compound; symmetry; case; method; remark; result; experiment
tetragonal CSi3; No. 115; at 9 GPa; MS2; -; DOS at EF 0.101 states/eV per atom; -
tetragonal SrCaMoWO8; No. 82; +3% biaxial strain in the (001) plane; PET-MAD-S 1.6 (machine-learned potential); -; "energy difference ΔE with respect to the unstrained lattice 10.98 meV/atom; direction-averaged in-plane stress σip (positive for tension) 3.961 GPa"; -
trigonal Ta2W3CN4; No. 156; -; PET-OMat-S (machine-learned potential); -; bulk modulus 347 GPa; -
rhombohedral Al2InGaS6; No. 146; -; MACE-MPA-0 (machine-learned potential); -; bulk modulus 86 GPa; -
trigonal Ga2NP; No. 156; -2.4% biaxial strain in the (0001) plane; PET-OMAD-S (machine-learned potential); -; "energy difference ΔE with respect to the unstrained lattice 11.67 meV/atom; direction-averaged in-plane stress σip (positive for tension) -5.261 GPa"; -
triclinic Na4TeO5; No. 2; at 16 GPa; PBE; -; average electron effective mass 0.49 m_e; -
orthorhombic RuCo3Si8; No. 65; -; PET-OMat-S (machine-learned potential); -; lowest ω_opt(Γ) (< 0 if imaginary) 80.06 cm-1; -
MnNiSe2; R-3m; -; MACE-MPA-0 (machine-learned potential); -; lowest ω_opt(Γ) (< 0 if imaginary) 61.68 cm-1; -
orthorhombic AgAuO; No. 67; -; r²SCAN+D4; -; harmonic mean of the directional hole effective masses 0.364 m_e; -
AgInPCl; P3m1; -; revPBE; without LO-TO splitting; ω_max(Γ) 313 cm-1; -
tetragonal Ca2RuNbO6; No. 123; at 1.5 GPa; r²SCAN; -; net magnetic moment μ 0.1 μB per atom; -
tetragonal Ba2Mg3MnCd4; No. 129; -; PBE; -; net magnetic moment μ 0.4 μB per atom; -
tetragonal RbAgCuBr4; No. 131; -1% biaxial strain in the (100) plane; r²SCAN+D3(BJ); doubtful; mean density of states in a window of roughly ±0.4 eV centred on EF 0.172 states/eV per atom; -
rhombohedral PtPdNi2; No. 160; -; PET-OMat-S (machine-learned potential); without LO-TO splitting; ω_max(Γ) 273 cm-1; -
BiSbTe3; -; 2D sheet; PBEsol; -; EA 4.6 eV; -
Re2Se2STe; -; 2D sheet; PW91; -; mean density of states in a window of roughly ±0.2 eV centred on EF 0.257 states/eV per atom; -
Ge2Sb2Te5; P-1; P-1 order with 61% unlike pairs; HSE03; -; computed band gap 0.3 eV; Ge2Sb2Te5 (amorphous): optical gap = 0.7 eV (optical absorption)
orthorhombic MnFe2Pd; No. 47; on the lattice of MnFe2Ni; LDA (VWN); -; net magnetic moment μ 0.0 μB per atom; -
monoclinic WAs2O7; No. 14; +1.6% biaxial strain in the (010) plane; HSE06@PBE; -; computed band gap 4.1 eV; -
rock-salt TiC; Fm-3m; at 3 GPa; PBEsol; -; mean density of states in a window of roughly ±0.2 eV centred on EF 0.149 states/eV per atom; -
CuAu-ordered GaAs0.5Sb0.5; No. 115; +4.5% uniaxial strain along [001]; PBE+D3(BJ); -; volume 27 Å³/atom; -
hexagonal BiPd; No. 194; +2.4% uniaxial strain along [1-100]; CHGNet 0.3.0 (machine-learned potential); -; volume 23 Å³/atom; unstrained BiPd (P63/mmc): volume = 22.04 Å³/atom (diffraction)
spinel CdCr2S4; Fd-3m; +0.75% biaxial strain in the (001) plane; PBE; -; computed band gap 0.5 eV; unstrained CdCr2S4 (spinel, Fd-3m): optical gap = 1.57 eV (optical measurements)
trigonal Ru2Rh; No. 164; -; PBE; -; computed band gap 0.0 eV; -